DFT results

Task: estimate the r2SCAN+rVV10 result for ReNaP2 (space group P63/mmc, no. 194).
Answer: average volume per atom 17.0 A^3/atom

Q: What does r2SCAN+rVV10 give for Sn2LiSe3 (space group P-3m1, no. 164)?
A: The average volume per atom is 23.6 A^3/atom.

Q: What does r2SCAN+rVV10 give for CsIBr2 (space group Pnma, no. 62)?
A: The average volume per atom is 39.5 A^3/atom.

Task: estimate the r2SCAN+D4 result for NbSCl (space group R3m, no. 160).
Answer: average volume per atom 19.6 A^3/atom

Task: estimate the DFT-r2SCAN result for BiTaS2 (space group P63/mmc).
Answer: average volume per atom 21.7 A^3/atom

Q: What does DFT (LDA) give for MgCa2N (space group R-3m, no. 166)?
A: The average volume per atom is 22.4 A^3/atom.

Q: What does DFT-r2SCAN give for NiTaSi (space group Pnma, no. 62)?
A: The average volume per atom is 13.2 A^3/atom.

Q: What does DFT-r2SCAN give for florenskyite (FeTiP)?
A: The average volume per atom is 12.6 A^3/atom.

Q: What does DFT-r2SCAN give for MgHgC2O6 (space group R-3, no. 148)?
A: The average volume per atom is 10.7 A^3/atom.

Task: estimate the r2SCAN+rVV10 result for V2NaK3O7 (space group C2/m, no. 12).
Answer: average volume per atom 15.6 A^3/atom

Task: estimate the DFT-r2SCAN result for Ac2BaO4 (space group I-42d, no. 122).
Answer: average volume per atom 17.6 A^3/atom

Q: What does DFT-r2SCAN give for BaSn4P5 (space group R-3m)?
A: The average volume per atom is 23.3 A^3/atom.

Task: estimate the r2SCAN+rVV10 result for Cd4KSbP2 (space group R-3m, no. 166).
Answer: average volume per atom 26.1 A^3/atom

Task: estimate the r2SCAN+rVV10 result for RuLu2CF2 (space group Immm, no. 71).
Answer: average volume per atom 13.9 A^3/atom

Task: estimate the DFT-r2SCAN result for Ru2Pd2Be3 (space group I4/mmm).
Answer: average volume per atom 11.3 A^3/atom

Q: What does DFT-r2SCAN give for GaLiRb2F6 (space group P4/mmm, no. 123)?
A: The average volume per atom is 14.0 A^3/atom.
In experiments on GaLiRb2F6 (R-3m), the volume is 14.17 Å³/atom (diffraction).